{"formula": "Cd3TeO6", "sg": "P21/c", "case": "-1% biaxial strain in the (001) plane", "xc": "HSE06@PBE", "computed smallest direct gap [eV]": 2.249}
{"formula": "W3VS8", "sg": "Imm2, no. 44", "xc": "GFN1-xTB (tight binding)", "density of states within about 0.4 eV of the Fermi level [states/eV per atom]": 0.382}
{"formula": "WTi3S3Se5", "sg": "Pm, no. 6", "case": "at the lattice parameters of WMo3S3Se5", "xc": "r2SCAN+rVV10", "density of states within about 0.4 eV of the Fermi level [states/eV per atom]": 0.412}
{"formula": "Ti4CoSb2", "sg": "I4/mcm", "xc": "DFT (PBE)", "largest spin moment on one atom [μB]": 0.000}
{"formula": "ordered Sn0.5Si0.5O2", "sg": "C222_1, no. 20", "xc": "MACE-MPA-0 (machine-learned potential)", "volume [Å³ per atom]": 17.9}
{"formula": "Y2HfTiO7", "sg": "Cm, no. 8", "case": "under biaxial strain of -3% in the (010) plane, other dimensions fixed", "xc": "DFT (PBE)", "computed band gap [eV]": 4.22}
{"formula": "Sr2SnTiO6", "sg": "I4/m", "xc": "DFT (r2SCAN)", "remark": "doubtful: it includes the strain energy of another functional's geometry", "formation energy [eV per atom]": -3.00}
{"formula": "Au2HgIn", "sg": "P-6m2, no. 187", "case": "P = 0.5 GPa", "xc": "DFT (LDA)", "density of states within about 0.4 eV of the Fermi level [states/eV per atom]": 0.357}
{"formula": "FePtMn6", "sg": "Cmcm, no. 63", "xc": "PET-OMat-S (machine-learned potential)", "volume [Å³ per atom]": 12.2}
{"formula": "BiAgO2", "sg": "P6_3/mmc, no. 194", "xc": "DFT (PBE)", "computed band gap [eV]": 0.76}
{"formula": "ordered SnS0.75Se0.25Te", "sg": "P3m1, no. 156", "xc": "rev-vdW-DF2", "computed band gap [eV]": 0.00}
{"formula": "SnO2", "sg": "Pbca", "case": "on the lattice of TiO2", "xc": "HSEsol", "computed band gap [eV]": 2.93, "expt.": "unstrained SnO2 (phase not stated): band gap = 3.6 eV (macroscopic bulk)"}
{"formula": "PdSn4", "sg": "Ccce, no. 68", "xc": "PET-OMat-S (machine-learned potential)", "volume [Å³ per atom]": 24.9, "expt.": "volume = 23.55 Å³/atom (diffraction)"}
{"formula": "TiTaCo6", "sg": "P4/mmm, no. 123", "case": "under uniaxial strain of -1% in the [100] direction", "xc": "PET-OMat-S (machine-learned potential)", "energy relative to the unstrained cell [meV/atom]": 0.630, "uniaxial stress, positive in tension [GPa]": -1.680}
{"formula": "ordered Sc0.5In0.5N", "sg": "P4/mmm, no. 123", "xc": "DFT (LDA)", "computed band gap [eV]": 0.32}
{"formula": "wurtzite Si0.5Ge0.5", "xc": "PBE0", "computed smallest direct gap [eV]": 1.846}
{"formula": "wurtzite zinc oxide", "xc": "DFT (PBE)", "remark": "doubtful", "static dielectric constant": 11.1, "expt.": "static permittivity = 8.8 (298 K)"}
{"formula": "half-Heusler ErNiSb", "sg": "F-43m", "case": "-1.5% biaxial strain in the (001) plane", "xc": "DFT (PBEsol)", "computed band gap [eV]": 0.00}
{"formula": "ordered ZnS0.6Se0.2Te0.2", "sg": "R3m, no. 160", "case": "under biaxial strain of -3.6% in the (0001) plane, other dimensions fixed", "xc": "Stillinger-Weber (force field)", "energy relative to the unstrained cell [meV/atom]": 49.94, "mean in-plane stress, positive in tension [GPa]": -10.60}
{"formula": "Hf2CN", "sg": "P4/mmm, no. 123", "xc": "LDA (VWN)", "density of states within about 0.4 eV of the Fermi level [states/eV per atom]": 0.228}
{"formula": "BaZn2B2", "sg": "I4/mmm, no. 139", "xc": "RPBE", "remark": "doubtful: it includes the strain energy of another functional's geometry", "formation energy [eV per atom]": 0.29}
{"formula": "SnPbSSe", "case": "isolated sheet, strained +2.25% along both in-plane axes", "xc": "PET-OMAD-S (machine-learned potential)", "energy relative to the unstrained cell [meV/atom]": 9.898, "mean in-plane stress, positive in tension [N/m]": 1.512}
{"formula": "ordered InSbSe1.5Te1.5", "sg": "Imm2, no. 44", "xc": "DFT (LDA)", "remark": "doubtful", "density of states within about 0.2 eV of the Fermi level [states/eV per atom]": 0.376}
{"formula": "ThAu", "sg": "Cmcm, no. 63", "case": "biaxially strained by +1.5% in the (001) plane", "xc": "DFT (PBEsol)", "volume [Å³ per atom]": 25.4}